crystal	space group	system	theory	remark	result	experimental value
PtGe2	Pnnm	-1% biaxial strain in the (001) plane	HSE06	-	V/N 17.4 Å^3/atom	unstrained PtGe2 (Pnnm): volume = 17.39 Å³/atom (diffraction)
TiMoPtNi	Pmmm	-	HSEsol	-	DOS within ~0.2 eV of EF 0.399 states/eV per atom; mean Fermi velocity ⟨vF⟩ 5.684 10⁵ m/s	-
Ga3Al4Sb7	I-4m2	-	LC-ωPBE	-	V/N 27.7 Å^3/atom	-
Ti4Ga2CN	P-3m1	-	HSE06	doubtful: the average over energy may be far from the value at the Fermi level itself, and can even change the other way	DOS within ~0.2 eV of EF 0.317 states/eV per atom	-
MoSiSb	P4/nmm	-	mBEEF	-	V/N 17.0 Å^3/atom	-
LiCdP	R-3m	-	SCAN+rVV10	-	direction-averaged hole mass mh (harmonic mean) 0.260 m₀	-
Ca3LaFe4C4	I4mm	-	LDA	-	V/N 15.5 Å^3/atom	-
Cd2Zr2Zn	I4/mmm	-	r²SCAN	-	bulk resistivity at room temperature 30.3 uOhm cm	-
Sc4InC2S	P-6m2	-	PET-MAD-S 1.6 (machine-learned potential)	without LO-TO splitting	highest Γ-point phonon frequency 559 cm-1	-
ZnCdAt4	P2221	(2+2) SL	mTASK	-	effective mass of electrons 0.41 m₀	-
V4I5Br3	Cm	-	LDA	not the ground state; doubtful: it includes the strain energy of another functional's geometry	E_form -0.91 eV per atom	-
Sr2PtAu	P4/mmm	-	PBEsol	-	Debye characteristic temperature from elastic data 181.0 K	-
CdAgCl3	P-31m	-	LDA	-	V/N 22.5 Å^3/atom	-
ErSF	P4/nmm	-	HSE06	not the ground state	magnetic moment per atom 1.00 Bohr magnetons per atom	-
LiCuInAlSe4	I-4	-	PET-OMat-S (machine-learned potential)	-	second-order elastic constant C44 26.30 GPa; largest normal-mode wavenumber at the simulation cell's Brillouin-zone center 367.6 cm-1; mixing energy relative to Cu2InAlSe4 and Li2InAlSe4 in the I-4 structure 6.020 meV atom⁻¹; Poisson's ratio (Hill) 0.303; longitudinal wave speed cL in a polycrystal 4.003 km s⁻¹; S-wave velocity of the polycrystalline material 2.129 km s⁻¹	-
NaAlS2	R-3m	-	PBEsol	-	V/N 21.2 Å^3/atom	-
Cd2Zn3S2Se3	R3m	-	PBEsol	doubtful	static relative permittivity 10.5	-
TiNi3	Fmmm	-	r2SCAN+rVV10	-	DOS within ~0.4 eV of EF 0.882 states/eV per atom	-
Zr2CN4	P-3m1	-	MACE-MPA-0 (machine-learned potential)	without LO-TO splitting	highest Γ-point phonon frequency 2038 cm-1	-
HfSnO4	C2/c	(100) in-plane biaxial strain of +0.75%	HSE06	-	calculated E_gap 4.81 eV	-
Co4Rh	I4/m	(001) in-plane biaxial strain of +2%	r²SCAN	-	DOS within ~0.2 eV of EF 0.773 states/eV per atom; spin polarization P close to the Fermi level -62.58 %; largest single-site spin moment (m_max) 2.027 μB; strain energy per atom 5.093 meV atom⁻¹	-
chalcopyrite CuGaS2	I-42d	+1.5% biaxial strain in the (001) plane	evGW0@PBEsol	-	calculated E_gap 1.80 eV	unstrained CuGaS2 (I-42d): band gap = 2.4 eV
Sn2Zn2S2TeSe	Pm	-	HSE06	-	calculated lowest direct bandgap 1.692 eV	-
Ga2PAs	P3m1	-	HSE06	-	a-axis length 3.929 Å; cell parameter along the c axis 19.43 Å; crystal density 4.706 g/cc; mean nearest-neighbor separation 2.398 Å	-
LaPdAsF	P4/nmm	-	PBEsol+DMFT	-	largest long-lived d-shell local moment in the paramagnetic state 0.050 μB; largest instantaneous d-shell magnetic moment 0.757 μB; mass enhancement m*/m 1.026	-
Ga3P2As	P63mc	-	r²SCAN	without LO-TO splitting	highest Γ-point phonon frequency 386 cm-1	-
CaRu2SiP	I4mm	-	PBEsol	-	DOS within ~0.2 eV of EF 0.523 states/eV per atom; Voigt–Reuss–Hill shear modulus 84.19 GPa; polycrystalline Young's modulus (Hill) 209.4 GPa; second-order elastic constant C11 273.2 GPa; second-order elastic constant C12 110.2 GPa; second-order elastic constant C13 79.47 GPa	-
YIn2Cu3O6	C2/m	-	PBEsol	doubtful	static relative permittivity 10.6	-
titanium orthosilicate	I-4	(001) in-plane biaxial strain of +2%	rigid-ion Morse (force field)	-	strain energy per atom 4.291 meV atom⁻¹; ⟨σ∥⟩ (tension positive) 1.705 GPa	-
CdSn2I6	C2/m	-	LDA	doubtful: it includes the strain energy of another functional's geometry	E_form -0.83 eV per atom	-
TiTaN2	Pmmn	-	PBEsol	-	E_form -1.56 eV per atom	-
W3S8O	Cmmm	-	PBEsol	-	V/N 26.1 Å^3/atom	-